Computed values

crystal; symmetry; method; result; measured
Fe-Pd-Au compound FePdAu; No. 107; r²SCAN; "magnetisation 0.91 T; spin polarisation at Fermi level -65 %"; -
rubidium copper gallium fluoride (RbCuGaF6); No. 5; r²SCAN; magnetisation 0.080 T; -
TiMoTe3F; P3m1; r2SCAN+rVV10; magnetisation 0.086 T; -
KCa2CeBr8; P2/m; r2SCAN+U; magnetisation 0.027 T; -
yttrium neptunium bromide (YNpBr6); No. 5; r2SCAN+rVV10; magnetisation 0.16 T; -
lanthanum nickel platinum germanide (La2Ni3PtGe4); No. 115; r²SCAN; "magnetisation 0.059 T; spin polarisation at Fermi level -12 %"; -
Fe-Ru-Ga compound Fe2RuGa; No. 216; r²SCAN; "magnetisation 1.36 T; spin polarisation at Fermi level -54 %"; -
Ti-Fe-Co compound Ti2FeCo3; No. 166; r²SCAN; "magnetisation 0.71 T; spin polarisation at Fermi level -45 %"; -
rubidium scandium plutonium bromide (RbScPuBr6); No. 163; r2SCAN+U; magnetisation 0.20 T; -
sodium copper manganese sulfide (Na2CuMnS4); No. 5; r²SCAN; "magnetisation 0.14 T; spin polarisation at Fermi level 100 %"; -
PuOF2; No. 15; r2SCAN+U; magnetisation 0.72 T; -
Zr-Ta-Fe compound Zr2Ta3Fe; No. 194; r²SCAN; "magnetisation 0.020 T; spin polarisation at Fermi level 12 %"; -
Fr3VOF5; I4mm; r2SCAN+U; magnetisation 0.053 T; -
Mn5B2P; No. 140; r²SCAN; "magnetisation 1.54 T; spin polarisation at Fermi level 60 %"; saturation moment per atom 0.6675 μB (polycrystal, 5 K, SQUID magnetometry)
Ba-La compound BaLa; No. 129; r²SCAN; "magnetisation 0.012 T; spin polarisation at Fermi level -36 %"; -
V-Ru-Ir compound V2RuIr; No. 11; r²SCAN; "magnetisation 0.12 T; spin polarisation at Fermi level -34 %"; -
yttrium cobalt bromide (YCoBr); No. 164; r2SCAN+rVV10; "magnetisation 0.18 T; spin polarisation at Fermi level 31 %"; -
Heusler Co2VAl; -; r²SCAN; "magnetisation 0.50 T; spin polarisation at Fermi level 100 %"; net moment 0.487 μB/atom
barium scandium antimonide (BaScSb); No. 139; r2SCAN+rVV10; "magnetisation 0.11 T; spin polarisation at Fermi level 67 %"; -
iron germanide (Fe3Ge); No. 59; r²SCAN; "magnetisation 1.85 T; spin polarisation at Fermi level -24 %"; Fe3Ge (ε (hexagonal), P63/mmc): saturation moment per atom 1.65 μB
Co-Pt-Cu compound Co3Pt4Cu; No. 123; r²SCAN; "magnetisation 0.83 T; spin polarisation at Fermi level -53 %"; -
Ni-Rh-Cu compound NiRhCu2; No. 99; r²SCAN; "magnetisation 0.37 T; spin polarisation at Fermi level -31 %"; -
La-Ni-Al compound La5Ni2Al; No. 140; r²SCAN; magnetisation 0.018 T; -
Ta5CrMn4; P4/mmm; r²SCAN; "magnetisation 0.066 T; spin polarisation at Fermi level -31 %"; -